crystal; symmetry; case; expt.; method; remark; result
hexagonal close-packed Tm; -; -; shear modulus = 30.5 GPa (hcp, 300 K), Young's modulus = 75.8 GPa, Poisson's ratio = 0.217 (hcp), C11 = 92.5 GPa (ultrasonic velocities at room temperature), C12 = 33.5 GPa (ultrasonic velocities at room temperature); DFT-PBE; -; "aggregate shear modulus 30.7 GPa; isotropic Young's modulus 75.3 GPa; polycrystalline Poisson's ratio ν 0.224; elastic tensor component C11 87.0 GPa; elastic tensor component C12 27.4 GPa; elastic tensor component C13 22.4 GPa"
zinc-blende CdS; -; -; band gap = 2.42 eV (sphalerite, 298 K); DFT-PBEsol; -; theoretical band gap 1.0 eV
Ag1 Se2 Tl1; P-31m; single point on the HSE06 geometry; Ag1 Se2 Tl1 (phase not stated): band gap = 0.72 eV; HSE06 with spin-orbit coupling; -; theoretical band gap 0.0 eV
Au1 I1 Te1; P2_1/c; -; optical gap = 0.9 eV (approximate value, spectral reflectance); hybrid DFT (HSE06); -; theoretical Eg^dir 1.68 eV
beta-pyrochlore CsOs2O6; -; -; -; revPBE+D3; -; ΔHf -1.1 eV/atom
full-Heusler Pd2HfGa; -; -; -; r2SCANh; -; ΔHf -0.8 eV/atom
Au1 Cl3; P2_1/c; -; volume = 26.81 Å³/atom (diffraction); PET-OMATPES (a learned potential that was trained on r2SCAN), at its own relaxed structure and not DFT's; -; cell volume per atom 28 Å³ per atom
orthorhombic PdS2; Pbca; -; -; DFT-PBE; -; theoretical Eg^dir 1.36 eV
zinc-blende GaAs; -; -; highest zone-centre phonon = 269 cm⁻¹ (far-infrared ellipsometry); optB86b-vdW; without LO-TO splitting; highest optical phonon frequency at Γ 257 cm^-1
tetragonal BiOCl; P4/nmm; -; a = 3.883, c = 7.347 Å (tetragonal); BLYP; it relaxed far from the starting structure; "a 3.953 angstrom; c-axis length 12.603 angstrom"
tetragonal KHF2; -; -; formation enthalpy = -221.72 kcal/mol (α, 298 K); PBE0; -; ΔHf -2.4 eV/atom
B2 PdAl; -; -; -; revPBE+D3; -; cell volume per atom 14 Å³ per atom
B2 Ba1 Cu1 O5; C2; -; -; HSEsol; -; theoretical Eg^dir 4.20 eV
Se4 Sn2 Sr1; Fdd2; geometry optimized at the r²SCAN+rVV10 level; -; PBE0; it relaxed far from the starting structure; theoretical band gap 2.5 eV
marcasite FeTe2; Pnnm; -; -; AM05; -; local spin moment on Fe 0.00 μ_B
half-Heusler ErPdBi; -; -; a = 6.595 Å (300 K, powder X-ray diffraction); SCAN; -; a 6.588 angstrom
Ba1 O6 Sr1 Ti2; Fm-3m; using the r²SCAN-relaxed structure; Ba0.5Sr0.5TiO3 (alloy, Pm-3m): optical gap = 3.2 eV (film, spin-coated at 8000 rpm on Si(100), annealed 850 C, reflectance Tauc plot); r2SCAN with its own U and V; -; theoretical band gap 3.6 eV
Pb3 Sc5; P6_3/mcm; -; a = 8.467, c = 6.158 Å (diffraction); r2SCANh; -; "a 8.488 angstrom; c-axis length 6.188 angstrom"
Se5 Th2; Pbcn; -; -; revPBE; -; theoretical Eg^dir 0.73 eV
Ag8 S6 Si1; Pna2_1; -; a = 15.024, b = 7.428, c = 10.533 Å (diffraction, on the paper's own axes); PBE+D3; it relaxed far from the starting structure; "a 14.919 angstrom; b 7.327 angstrom; c-axis length 10.467 angstrom"
cubic KZnF3; -; -; bulk modulus = 77.6 GPa (from measured elastic constants); PET-MAD, Reuss's bound at 300 K, on a structure that the potential relaxed and DFT didn't; -; bulk modulus B0 78 GPa
Cs2 F6 Hf1; P-3m1; -; -; r2SCAN+D4; the highest polar mode's; TO phonon frequency at Γ 471 cm^-1
AgTaO3; R3c; on the r2SCAN structure; -; mTASK; -; theoretical Eg^dir 2.94 eV
Ba5In4Te4S7; Imm2; -; -; vdW-DF2; -; ΔHf -1.4 eV/atom
orthoferrite YbFeO3; Pnma; -; -; RPBE; -; ΔHf -2.0 eV/atom
Cr5 Se8 Tl1; C2/m; -; -; r2SCANh; -; theoretical Eg^dir 1.13 eV
CsCl-type YRh; -; -; a = 3.409 Å; hybrid DFT (HSE06); -; a 3.410 angstrom
Cs2 Ge3 Mg1 Se8; P2_12_12_1; -; -; vdW-DF2; -; ΔHf -0.7 eV/atom
Cu1 K2 Nb1 S4; Fddd; -; volume = 26.50 Å³/atom (diffraction); vdW-DF-cx; -; cell volume per atom 26 Å³ per atom
β-NaFeO2-type ZnGeN2; -; using the r²SCAN-relaxed structure; band gap = 3.2 eV (powder, diffuse reflectance at room temperature); G0W0 from r2SCAN, plus r2SCAN's shift by spin-orbit coupling; -; theoretical band gap 3.5 eV
defect chalcopyrite ZnGa2S4; -; -; -; r2SCAN0; -; ΔHf -1.0 eV/atom
layered perovskite Nd2Ti2O7; -; -; -; PBE0; 4f levels left out; theoretical Eg^dir 5.38 eV